Calculated properties

GGA-PBE run on ordered SrZr₀.₅Ti₀.₅O₃ (P4mm) finished: formation energy from the elements = -3.17 eV per atom
GGA-PBEsol run on zinc-blende CuCl (F4̄3m), started as zinc blende finished: formation energy from the elements = -0.41 eV per atom [measured: formation enthalpy = -137.2 kJ/mol, or -0.711 eV/atom (nantokite, 298 K)]
GGA-PBE run on PdNi3Ge2Si2 (Pm) finished: formation energy from the elements = -0.41 eV per atom
PBE+U run on Ca2 F6 Ni1 (Cmce) finished: formation energy from the elements = -3.56 eV per atom
GGA-PBE run on Cl6 Cs2 La1 Li1 (P4/mmm) finished: formation energy from the elements = -2.15 eV per atom
r²SCAN+rVV10 run on Ga1 Pt6 Sb1 (P4/mmm) (remark: doubtful: it includes the strain energy of another functional's geometry) finished: formation energy from the elements = -0.34 eV per atom
r²SCAN run on Cd4ZnO5 (I4/mmm) (remark: doubtful: it includes the strain energy of another functional's geometry) finished: formation energy from the elements = -1.27 eV per atom
DFT-LDA run on Al1 La2 O6 Ru1 (P4/mmm) finished: formation energy from the elements = -3.03 eV per atom
DFT-LDA run on Ir3 V1 (Pm3̄m) finished: formation energy from the elements = -0.48 eV per atom
SevenNet-0 (machine-learned potential) run on Ga1 In2 P3 (Imm2) finished: formation energy from the elements = -0.27 eV per atom
WC run on Cu1 Ga1 O1 Se1 (R3m) finished: formation energy from the elements = -0.61 eV per atom
DFT-LDA run on fluorite TiO₂ (Fm3̄m) finished: formation energy from the elements = -3.21 eV per atom [measured: TiO2 (P42/mnm): formation enthalpy = -943.9 kJ/mol (298 K, CODATA review of thermochemical data)]
rev-vdW-DF2 run on Mo1 Nb1 S2 Se2 (P6̄m2) finished: formation energy from the elements = -0.95 eV per atom
r²SCAN run on C2 Mo1 Ta2 V1 (P3m1) finished: formation energy from the elements = -0.53 eV per atom
PET-OMAD-S (machine-learned potential) run on Hg6 S3 Se1 Te2 (P3m1) finished: formation energy from the elements = -0.14 eV per atom
GGA-PBEsol run on Ca1 Cd5 O6 (P6̄2m) finished: formation energy from the elements = -1.36 eV per atom